Computed values

Compound	Symmetry	Functional	Longitudinal sound velocity [km/s]	Transverse elastic wave velocity [km/s]	Debye temp. [K]	experiment
In₄Se₃	Pnnm	AM05	2.91	1.65	179	longitudinal speed of sound = 3.15 km/s (polycrystal, ultrasonic measurement), transverse speed of sound = 1.81 km/s (polycrystal, ultrasonic measurement), Debye temperature = 198 K (from elastic constants, ultrasonic pulse-echo)
vulcanite CuTe	Pmmn	vdW-DF-cx	2.89	1.65	192	-
Ni₃TeO₆	R3	r²SCAN+D4	6.90	3.67	562	-
CaBi₂	Cmcm	revPBE+D3	2.98	1.66	177	Debye temperature = 157 K (orthorhombic ZrSi2 type, single crystal, calorimetric, low-temperature specific heat in 500 Oe)
GdRh₂Si₂	I4/mmm	optB86b-vdW	5.75	3.30	428	-
Ag	Fm-3m	rev-vdW-DF2	3.73	1.71	219	longitudinal speed of sound = 3.6 km/s (approximate), transverse speed of sound = 1.66 km/s (polycrystal), Debye temperature = 215 K (representative value)
zinc-blende GaAs	F-43m	revTPSS	4.84	2.84	328	longitudinal speed of sound = 5.15 km/s, transverse speed of sound = 3.35 km/s (300 K), Debye temperature = 344 K (0 K)
type-I clathrate Ba₄Au₃Ge₂₀	-	PBE	3.64	1.86	213	Debye temperature = 249 K (type-I clathrate, calorimetric, heat capacity)
spinel CuV₂S₄	-	revPBE+D3	5.84	2.74	364	-
L12 ZrRh₃	Pm3̄m	MS2	6.12	3.46	462	Debye temperature = 436 K (calorimetric)
spinel MnCr₂S₄	-	r²SCAN+D4	6.11	3.13	395	-
rhombohedral Ni₃S₂	-	MS2	5.77	3.15	442	-
V2AlC MAX phase	P63/mmc	vdW-DF2	8.10	4.96	701	longitudinal speed of sound = 7.989 km/s (polycrystal, ultrasonic speeds of sound), transverse speed of sound = 4913 m/s (211 MAX phase), Debye temperature = 696 K (polycrystal, from elastic constants, ultrasonic speeds of sound)
chalcopyrite AgGaS2	I-42d	vdW-DF2	4.18	2.05	235	Debye temperature = 255 K (T → 0 K)
hcp Tc	P63/mmc	MS2	6.63	3.43	472	longitudinal speed of sound = 6220 m/s (hcp, polycrystal, 298 K), transverse speed of sound = 3270 m/s (hcp, polycrystal, 298 K), Debye temperature = 411 K (A3)
CdO	Fm3̄m	PBE	4.86	2.38	333	Debye temperature = 255 K (NaCl structure, diffraction, neutral-atom scattering factors, X-ray Debye-Waller factors)
BaMn₂Sb₂	I4/mmm	PBEsol	3.39	1.85	208	Debye temperature = 207 K (tetragonal ThCr2Si2-type, calorimetric, PPMS calorimetry)
chalcopyrite ZnGeAs₂	-	r²SCAN+D4	4.95	2.88	336	transverse speed of sound = 2.73 km/s, Debye temperature = 263 K (from elastic constants)
rhombohedral S	R-3	PBE+D3	3.22	1.96	221	S (α, orthorhombic, Fddd): Debye temperature = 250 K (40 K)
Heusler Pd₂HfAl	-	vdW-DF-cx	4.31	1.44	193	Debye temperature = 182 K (polycrystal, calorimetric, T³ term of the low-temperature heat capacity)
Ni2ZrSn	Fm-3m	vdW-DF-cx	5.10	2.41	321	Debye temperature = 318 K (Heusler)
L12 Cu₃Au	-	PBE+D3	4.41	2.14	302	Debye temperature = 285 K (ordered L1_2, calorimetric)
C16 Zr₂Ni	-	MS2	4.62	1.78	223	longitudinal speed of sound = 4.3 km/s (tetragonal CuAl2-type, 300 K, ultrasonic sound velocity), transverse speed of sound = 1.801 km/s (tetragonal CuAl2-type, 300 K, ultrasonic sound velocity), Debye temperature = 221 K (calorimetric, ac calorimetry)
C15 ZrZn₂	-	r²SCAN+D3	5.41	3.19	416	Debye temperature = 327 K (cubic Laves phase, MgCu2 type, polycrystal, calorimetric, at 0 K, zero field)
YNiC2	Amm2	optB86b-vdW	7.12	4.14	592	YNiC2 (Cm): Debye temperature = 620 K (polycrystal, calorimetric, relaxation calorimetry)
K4Si23	Pm-3n	vdW-DF-cx	7.72	4.61	558	Debye temperature = 577 K (type-I clathrate)
BiCuOSe	P4/nmm	rVV10	3.64	1.79	225	longitudinal speed of sound = 3.29 km/s (polycrystal, 295 K, ultrasonic pulse-echo), transverse speed of sound = 1.9 km/s (polycrystal, 295 K, ultrasonic pulse-echo), Debye temperature = 243 K (from elastic constants)
NaAlGe	P4/nmm	PBEsol	4.61	2.62	314	-
half-Heusler TiNiSn	F-43m	OFR2	5.75	3.21	414	Debye temperature = 417 K (calorimetric, low-temperature specific heat)
BaSn₅	P6/mmm	PBEsol	3.09	1.62	174	Debye temperature = 182 K (roughly, from the low-temperature heat capacity, on a single crystal)
TlSe-type TlInTe₂	-	SCAN	2.45	1.38	141	Debye temperature = 148 K (TlSe type)
BaFe₂Se₃	Pnma	vdW-DF2	3.08	1.63	177	Debye temperature = 435 K (powder, from Debye-model fit to temperature dependence of 57Fe centre shift, Mössbauer centre shift)